Calculated properties

Sc2ZrTe4 (scandium zirconium telluride) (space group C2/m, monoclinic) by rev-vdW-DF2 → formation energy -1.14 eV per atom
MnAl3 intermetallic (space group P-6m2, hexagonal) by r²SCAN → formation energy -0.16 eV per atom; vs experimental value: MnAl3 (phase not stated): formation enthalpy = -15.3 kcal/mol (298 K)
CaCu5-type Fe5Y (space group P6/mmm, hexagonal) by r²SCAN → formation energy 0.01 eV per atom
MnCu2SiTe4 (space group I-42m, tetragonal) by r²SCAN → formation energy -0.23 eV per atom
Ta2WRe intermetallic (space group Fm-3m, cubic) by r²SCAN → formation energy -0.32 eV per atom
Ca3Sn2O7 (calcium tin oxide) (space group Cmc21, orthorhombic) by HSE06 → formation energy -2.41 eV per atom
Nb2VSnH (niobium vanadium tin hydride) (space group Ama2, orthorhombic) by r²SCAN → formation energy -0.24 eV per atom
LiLa4NiO8 (lithium lanthanum nickel oxide) (space group Cmmm, orthorhombic) by HSE06 → formation energy -2.97 eV per atom
ZnVO3 (zinc vanadium oxide) (space group C2/c, monoclinic) by r²SCAN+U → formation energy -2.15 eV per atom
Nb4GaC3 (niobium gallium carbide) (space group P63/mmc, hexagonal) by r²SCAN → formation energy -0.66 eV per atom
SiI2Br (space group C2/m, monoclinic) by r²SCAN+rVV10 → formation energy -0.53 eV per atom
YS2 (space group C2/m) by r²SCANh → formation energy -2.04 eV per atom
Zr3Tc2Zn intermetallic (space group P-3m1, trigonal) by r²SCAN → formation energy -0.42 eV per atom
B1 GaN by r²SCAN → formation energy -0.18 eV per atom; vs experimental value: GaN (P63mc): formation enthalpy = -100 kJ/mol
TlCuSe2 (thallium copper selenide) (space group I-42d, tetragonal) by PBEsol → formation energy -0.20 eV per atom; vs experimental value: formation enthalpy = -98 kJ/mol (at 298 K, by electromotive force measurements)
LuTa7O19 (space group P-6c2) by r²SCAN → formation energy -3.18 eV per atom